Simulation summary

Q: What does GGA-PBEsol give for AlInPAs (R3m) (under biaxial strain of -0.5% in the (0001) plane)?
A: The volume is 23.9 Å³/atom.

Q: What does LDA give for C2HgN2 (I-42d) (P = 1 GPa)?
A: The volume is 17.7 Å³/atom.
Experimentally, C2HgN2 (I-42d) at ambient pressure has a volume of 20.90 Å³/atom (diffraction).

Task: estimate the LDA result for In5P4Sb (I-4m2) (remark: without LO-TO splitting).
Answer: top optical phonon 325 cm-1

Task: estimate the PET-OMat-S (machine-learned potential) result for InGaAl2N4 (R-3m) (+2% biaxial strain in the (0001) plane).
Answer: volume 10.2 Å³/atom

Q: What does GGA-PBEsol give for RuPdF6 (R-3) (under biaxial strain of +1% in the (0001) plane) (remark: doubtful: a missing or small moment may come from starting with too little spin, or none)?
A: The spin polarisation near the Fermi level is 15.16 %.

Q: What does PBEsol+SOC give for Al3Fe2Mn (P4/mmm) (P = 8 GPa)?
A: The net moment is 0.51 μB/atom.

Task: estimate the r²SCAN result for Al3InAs4 (Amm2).
Answer: volume 24.2 Å³/atom

Task: estimate the HSE12 result for AlZrSc (I4mm) (remark: without LO-TO splitting).
Answer: top optical phonon 284 cm-1

Q: What does PET-MAD-S 1.6 (machine-learned potential) give for Ga3ZnTa2 (R-3m)?
A: The bulk modulus is 164 GPa.

Task: estimate the DD-RSH-CAM result for AlGa2N3 (P3m1) (-1.5% uniaxial deformation along [0001]).
Answer: calculated smallest direct gap 4.272 eV
When AlGa2N3 (alloy, P63mc) is measured, the band gap is 4.09 eV (film, photoluminescence peak).

Q: What does r2SCAN+D3(BJ) give for CsCl-type CdO?
A: The density of states within about 0.2 eV of the Fermi level is 0.265 states/eV per atom, the mean Fermi velocity is 1.475 10⁵ m/s and the energy relative to the rocksalt structure is 406.8 meV/atom.

Task: estimate the optB88-vdW result for 3C-AlN (-3% uniaxial deformation along [110]).
Answer: volume 10.4 Å³/atom
When unstrained AlN (P63mc) is measured, the volume is 10.43 Å³/atom (diffraction).